ordered SnSi1.5Ge0.5C2 (space group P3m1, #156); GGA-PBE; electronic DOS in a window of about ±0.4 eV centered on the Fermi energy: 0.100 states/eV per atom
ordered InSe0.5S0.5 (space group R3m, #160), two-dimensional crystal, layer count 4; HSE06@PBE (remark: doubtful); ionization potential (IP): 6.31 eV
Ta (space group Im-3m), (110) surface, 13.9 Å film; GGA-PBEsol; WF: 4.82 eV [measured: work function = 4.8 eV (bcc, single crystal, (110) face, thermionic emission)]
SrPbCl4, (11-20) film, about 8 Å thick ({110} on the underlying cubic axes); r²SCAN; ionization potential (IP): 6.56 eV
ordered Ge2Sn0.5Si0.5N4 (space group I-4, #82); GGA-PBE; mean atomic volume: 12.0 Å3/atom
CoFe, slab model of the (001) surface, ~8 Å slab cut parallel to the {110} planes of the cubic parent structure; r²SCAN; magnetic moment per atom: 2.32 Bohr magnetons per atom
HfPtSSe3 (space group Cm, #8), two-dimensional crystal, 1 ML; r²SCAN (remark: doubtful); E_vac − E_CBM: 4.89 eV
Ti5MoIr6 (space group Pm), neutral H interstitial, 24-atom cell, from the pure elements; r²SCAN; E_f: 0.02 eV
SrCaH4 (space group Pmc21); GGA-PBEsol; lowest q = 0 optical phonon frequency ν_opt (minus sign if imaginary): 95.28 cm-1; average high-frequency dielectric constant: 4.532; orientationally averaged refractive index in the long-wavelength limit: 2.129
Bi4S4BrCl3 (space group Pm); LAK; conduction-band effective mass: 0.60 m_e
ordered HfGe0.5Si0.5O4 (space group I-4, #82); GGA-PBE; unit cell dimension a: 4.841 Å; c lattice constant: 10.59 Å
CGeSi4 (space group P-1, #2); GGA-PBEsol; density: 3.268 g/cc; nearest-neighbor distance averaged over all atoms: 1.993 Å; unit cell dimension a: 6.233 Å; b: 6.237 Å; c lattice constant: 6.250 Å; C–neighbour distance averaged over the 4 closest atoms: 1.941 Å
MgZnO2 (space group R-3m), (10-10) surface, 5.2 Å film; HSE06@PBE; calculated lowest direct bandgap: 2.271 eV [measured: MgZnO2 (alloy, P63mc): band gap = 4.5 eV (film)]
monoclinic ZrO2 (space group P21/c), (010) surface, 10.4 Å film; HSE06@PBE; calculated energy band gap: 3.46 eV [measured: bulk ZrO2 (P21/c): band gap = 5.5 eV]
Mg2Si2Zn (space group P2/c, #13), (001) slab, d_slab = 6.7 Å; r²SCAN (remark: doubtful); electronic DOS in a window of about ±0.2 eV centered on the Fermi energy: 0.148 states/eV per atom
C3Ta2V (space group Immm, #71), (001) slab, d_slab = 9.2 Å; GGA-PBEsol; electronic DOS in a window of about ±0.2 eV centered on the Fermi energy: 0.560 states/eV per atom